At the HSE06 level, tetragonal BaO (barium monoxide) in P4₂/mnm shows a theoretical band-gap energy of 2.82 eV. Measurements on BaO (Fm-3m) find a band gap of 4.2 eV (single crystal). According to LDA, hexagonal AgAuAl₂O₄ in P6̄m2 has an enthalpy of formation of -2.26 eV per atom. According to PET-OMAD-S (machine-learned potential), orthorhombic FeB₂ (iron diboride) in Pnma (at 10 GPa) has a volume of 6.8 Å^3/atom. In experiments on FeB2 (P6/mmm) at ambient pressure, the volume is 8.12 Å³/atom (diffraction). According to LDA, monoclinic ordered Cs₁.₅Rb₀.₅AuP in Pm has an electron effective mass m* of 0.31 m0. According to PET-MAD-S 1.6 (machine-learned potential), hexagonal ZrNbRuC in P6̄m2 has a bulk modulus B_0 of 210 GPa. At the HISS level, orthorhombic PbSn₃Te₃Se in Amm2 shows a theoretical direct band gap of 0.323 eV. According to r2SCAN, Cs2H2TeSe in P1 has a highest Γ-point phonon frequency of the simulation cell of 2364 cm-1. According to r2SCAN, Pb5Sb2OTe in P4/mmm has an enthalpy of formation of -0.30 eV per atom. According to PBEsol, tetragonal LuInV₂O₈ in I4̄ has a Voigt–Reuss–Hill shear modulus of 49.98 GPa, a Young's modulus (Voigt–Reuss–Hill average) of 135.9 GPa, a highest Γ-point phonon frequency of the simulation cell of 818.3 cm-1, a ΔH_mix relative to LuVO₄ (I41/a) and InVO₄ (I41/a) of 2.274 meV atom⁻¹, a ν_H of 0.360 and a v_L (polycrystal) of 5.920 km/s. According to HSE03, AgCuMn2O4 in P-6m2 (remark: not the ground state) has a volume of 12.1 Å^3/atom. According to r2SCAN+D3(BJ), triclinic VN₂F₄ in P1̄ has a net magnetic moment μ of 0.14 μB/atom. According to r2SCAN, orthorhombic Pd₅Ag₃ in Cmmm (+0.8% [010] uniaxial strain) has a density of electronic states g(E) within roughly 0.2 eV on either side of the Fermi level of 0.730 states/eV per atom, an elastic strain energy of 0.169 meV atom⁻¹ and a uniaxial stress σ (positive in tension) of 0.620 GPa.